DFT results

1. Ti$_{3}$Pt$_{2}$Zn in P$\bar{3}$m1: DFT (r2SCAN) bulk modulus 162 GPa
2. LaBiO$_{2}$I$_{2}$ in Pmma: DD-r²SCANH with spin-orbit coupling calculated band gap 3.51 eV
3. Li$_{4}$CoMn$_{3}$(PO$_{4}$)$_{4}$ in Pm: derived from displacements and Berry phases for the dielectric response (r²SCAN+U) lowest polar vibration 121 cm⁻¹
4. Zr4Co2N in Fd-3m: DFT (r2SCAN) density 7.33 g/cm³, energy above competing phases 55 meV/atom, cohesive energy 6.01 eV/atom, states at Fermi level 0.52 per eV per atom
5. Ba$_{3}$ZnO$_{4}$ in R$\bar{3}$c: G0W0 from r²SCAN (with r²SCAN's spin-orbit coupling added) calculated excess of the least direct gap over the band gap by G0W0 with spin-orbit coupling 0.04 eV
6. Co$_{5}$Ni in C2/m: DFT (r2SCAN) density 9.13 g/cm³, energy above competing phases 26 meV/atom, cohesive energy 4.70 eV/atom, states at Fermi level 0.90 per eV per atom
7. BiInTe in Pnma: G0W0 from r²SCAN complexity factor of the electrons by G0W0 2.7, electron mass by G0W0, in the lightest direction 0.12 mₑ, electron mass by G0W0, in the heaviest direction 0.87 mₑ, assured complexity factor of the electrons by G0W0 2.7, assured density-of-states mass of the electrons by G0W0 0.38 mₑ
8. ZrPtSn in F$\bar{4}$3m: HSEsol electronic permittivity 14.48, lowest optical vibration at Γ 174 cm⁻¹, highest vibration at Γ, with the longitudinal shift 217 cm⁻¹
9. LaAu$_{2}$Al$_{3}$ in P6/mmm, (11$\bar{2}$0) facet: DFT (r2SCAN) work function 4.19 eV
10. Bi$_{3}$InS$_{6}$ in P2$_{1}$/m: HSE06 with spin-orbit coupling band gap by HSE06 with spin-orbit coupling 1.40 eV, inversion energy by HSE06 (negative if inverted) 1.45 eV, topological band gap by HSE06 0.00 eV
11. CsTbBeSe$_{3}$ in Cmcm: hybrid DFT (HSE06) (remark: 4f levels left out) calculated band gap 2.94 eV
12. cadmium tin phosphide chalcopyrite: hybrid DFT (HSE06) calculated least direct gap 1.15 eV [observed: band gap = 1.17 eV (chalcopyrite, 298 K, direct)]
13. strontium yttrium oxide (SrY$_{2}$O$_{4}$) in Pnma: r²SCAN+rVV10, averaged at 300 K mean hole mass 3.07 mₑ
14. D023 hafnium trialuminide: the RPA on formation and cohesion (on r²SCAN's orbitals) formation energy by the RPA -0.40 eV per atom, cohesive energy by the RPA 4.41 eV per atom [observed: formation enthalpy = -0.384 eV per atom (give or take 0.021, at 300 K, by direct drop calorimetry)]
15. Sc$_{6}$Zr$_{2}$N in C2/c, (1 0 0) facet: DFT (r2SCAN) work function 3.96 eV
16. Ag$_{3}$Pb$_{2}$Cl$_{7}$ in Cm, (2 0 1) facet: r²SCAN+rVV10 surface energy 0.40 J/m2
17. CaLaMgTaO$_{6}$ in P2$_{1}$: fully quasi-harmonic phonons in HSE06 (with r²SCAN's k-mesh correction) mean linear thermal expansion at 300 K in the full quasi-harmonic approximation by HSE06 9.4 10⁻⁶/K
18. SrLu2O4 in Pnma, (100) surface: DFT (r2SCAN) surface energy 1.22 J/m2
19. LiCuIn$_{2}$Te$_{4}$ in I$\bar{4}$: HSE06+D3 volume 29.8 Å³/atom
20. CrP2O7 in P-1: r²SCAN+U volume 13.3 Å³/atom
21. KGaSb$_{4}$ in Pnma: DFT (r2SCAN) bulk modulus 24 GPa
22. L12 NbRu$_{3}$: DFT-PBEsol calculated band gap 0.00 eV [observed: NbRu3 (phase not stated): band gap = 0 eV (a metal, no gap)]
23. ScHf$_{4}$TaGe$_{4}$ in P4/m: DFT (r2SCAN) magnetic moment 0.07 μB/atom
24. Dy$_{2}$MnPdO$_{6}$ in P2$_{1}$/c: r²SCANh (remark: 4f moments left out) magnetic moment 0.00 μB/atom
25. SnP$_{2}$Se$_{6}$ in R3: HSE06 with spin-orbit coupling where it matters, at 300 K density-of-states mass of the holes in HSE06 2.96 mₑ
26. PtAu3Ga2 in P4/mmm: DFT (r2SCAN) magnetic moment 0.00 μB/atom
27. ordered In$_{0.5}$Al$_{0.5}$Sb in I$\bar{4}$2d: DFT (r2SCAN) lattice thermal conductivity in its best direction at 300 K by the Boltzmann equation in r2SCAN 15.91 W/(m K)
28. Y$_{6}$As$_{5}$ in C2/m, (1 0 $\bar{1}$) facet: DFT-PBEsol work function 3.56 eV
29. 2H-molybdenum diselenide, (0001) facet: r²SCAN+rVV10 surface energy 0.19 J/m2
30. PrPd3Sb2 in C2/m, no. 12: DFT (r2SCAN) mean ε2 of the transitions between bands from 800 to 2500 nm 34.4, mean absorption of a small sphere in water from 700 to 1350 nm 6.7 μm² per μm³, mean absorption of a small sphere in water from 400 to 700 nm 18.9 μm² per μm³
31. Tb2V2O7 in Fd-3m: r²SCAN+U bulk modulus 214 GPa
32. sulvanite-type copper vanadium selenide, temperature: 600, carriers: electrons, doping: 19: phonons at Γ and the response to a field (r²SCAN+rVV10) static permittivity, as AMSET was given it 8.4, polar phonon's effective energy 24 meV